rhombohedral ordered CoGe0.25Si0.75 [R3, #146], uniaxial [1-100] strain of +1% / DFT-PBE / mean atomic volume 11.4 Å3/atom
trigonal ordered ZnS0.5Se0.5 [P3m1, #156], biaxial ε∥ = -1.2%, (0001) plane / DFT (r2SCAN) / calculated smallest valence-to-conduction band gap at the same k-point 1.947 eV
monoclinic GaAl5As6 [Cm, #8], uniaxial [100] strain of +1% / DFT (LDA) / calculated smallest valence-to-conduction band gap at the same k-point 1.033 eV
cubic MnZn3 [Pm-3m, #221] / DFT-PBE / N(E) within ~0.2 eV of EF 0.499 states/eV per atom / average vF 4.383 10⁵ m/s / spin polarization near the Fermi level 5.11 % / highest spin magnetic moment among all atomic sites 2.137 Bohr magnetons; vs experimental value: MnZn3 (α): ordered moment 2.5 μB (for Mn, neutron diffraction)
rhombohedral CuAlAsBr [R3m, #160] / PBE+D3(BJ) / calculated band-gap energy 0.00 eV
hexagonal TiC [P63/mmc, #194] / DFT-PBE / mean atomic volume 12.1 Å3/atom; vs experimental value: TiC (Fm-3m): volume 10.13 Å³/atom (diffraction)
AsTaF8 [Cmmm] / DFT-PBE (remark: doubtful) / hole conductivity effective mass (directional harmonic mean) 2.995 m0
hexagonal Nb2CrCo3 [P63/mmc, #194] / DFT (r2SCAN) / theoretical density 9.061 g/cm³ / mean NN distance 2.486 Å / unit-cell edge length a 4.814 Å / c-axis lattice parameter 7.572 Å / mean Cr-site bond distance (CN = 6) 2.366 Å
monoclinic ordered InGa0.5Al0.5O3 [Cm, #8], biaxial ε∥ = +4.5%, (001) plane / DFT-PBEsol / calculated smallest valence-to-conduction band gap at the same k-point 1.354 eV
orthorhombic MgSiAs2O8 [Amm2, #38], uniaxial [010] strain of -2% / DFT (LDA) / calculated band-gap energy 2.29 eV
tetragonal Zn3SiO5 [P4/nmm, #129], biaxial ε∥ = -0.5%, (001) plane / DFT-PBE (remark: doubtful) / hole conductivity effective mass (directional harmonic mean) 1.474 m0
tetragonal CaTiO3 [P4mm, #99] / DFT-PBE / theoretical density 3.543 g/cm³ / mean NN distance 1.963 Å / unit-cell edge length a 3.771 Å / mean Ca-site bond distance (CN = 4) 2.367 Å; vs experimental value: CaTiO3 (perovskite, optically isometric): density 4.05 g/cm³ (stabilised by a few per cent calcium aluminate in solid solution)